Computed values

hexagonal SrCsCO$_3$F [P-6m2], (11-20)-plane biaxial strain: +1.5%, cell clamped out of plane by r2SCAN+D3(BJ)-ATM → strain energy E$_s$ 2.730 meV atom⁻¹, average in-plane stress (σ$_{xx}$ + σ$_{yy}$)/2 (tensile > 0) 1.602 GPa
pyrite-type cobalt phosphosulfide by r2SCAN → orientationally averaged electronic relative permittivity ε$_r$,∞ 17.05, zero-frequency electronic refractive index (directional average) 4.129, optical anisotropy Δn (n$_e$ − n$_o$) 0.000
orthorhombic BiScO$_4$ [Cmmm] by PBEsol → V/N 12.9 Å³/atom
orthorhombic Co$_2$WTa$_3$ [Fmm2] by HSE06 → theoretical band-gap energy 0.00 eV
CaLaAl2Si2 [C2/m] by vdW-DF3-opt2 → density of electronic states g(E) within roughly 0.4 eV on either side of the Fermi level 0.458 states/eV per atom
Y2TaVO8 [I-4m2] by PBEsol → directionally averaged lattice thermal conductivity κ$_L$ at 300 K 3.434 W/(m K), κ$_L$ perpendicular to c at 300 K 3.204 W/(m K), lattice contribution to the c-axis thermal conductivity at 300 K 3.895 W/(m K), Tr(κ$_L$)/3 at 300 K with zero isotopic mass variance 3.436 W/(m K)
AlGa3N2P2 [P3m1] by PBEsol (remark: doubtful: differences from other cells or methods may come from unequal k-meshes, smearings or other settings; without LO-TO splitting) → maximum zone-center phonon frequency (no LO-TO splitting) 628 cm⁻¹
Mg2STe [P3m1], +1.5% biaxial strain in the (0001) plane by PBEsol on HSE06 bands with spin–orbit coupling (remark: doubtful) → hole drift mobility perpendicular to the plane of strain (T = 300 K) 1.655 cm²/(V s)
Ca4La4IrRu [I4/mmm], +0.5% biaxial strain in the (001) plane by PET-OMat-S (machine-learned potential) (remark: without LO-TO splitting) → maximum zone-center phonon frequency (no LO-TO splitting) 216 cm⁻¹
tetragonal CuAg$_2$AsSe$_4$ [I-4] by HSEsol → theoretical minimum direct band gap 0.543 eV, harmonic average of the effective mass of holes over crystal directions 0.167 m₀
tetragonal InCu$_2$Rh$_3$ [P4/mmm], using the Rh$_3$Zn$_2$In cell parameters by MS-PBEl → net magnetic moment μ 0.25 μ_B/atom
rhombohedral PbCaSSe [R3m] by PBEsol → C13 42.16 GPa, C33 89.67 GPa, C44 45.64 GPa, ν$_{VRH}$ 0.260, longitudinal sound speed in the polycrystalline material 4.131 km/s, transverse sound velocity v$_t$ of the polycrystalline aggregate 2.353 km/s
monoclinic CdAsP [C2] by PET-MAD-S 1.6 (machine-learned potential) (remark: without LO-TO splitting) → maximum zone-center phonon frequency (no LO-TO splitting) 415 cm⁻¹
orthorhombic Al$_4$HgZn$_3$Sr$_2$ [Amm2] by HSE06 → V/N 21.6 Å³/atom
MoPt2 [Immm], -3% uniaxial strain along [010] by HSEsol+SOC → theoretical band-gap energy 0.00 eV
orthorhombic silver sulfate [Fddd] by MACE-MPA-0 (machine-learned potential) → V/N 14.6 Å³/atom [experimental value: volume = 13.40 Å³/atom (diffraction)]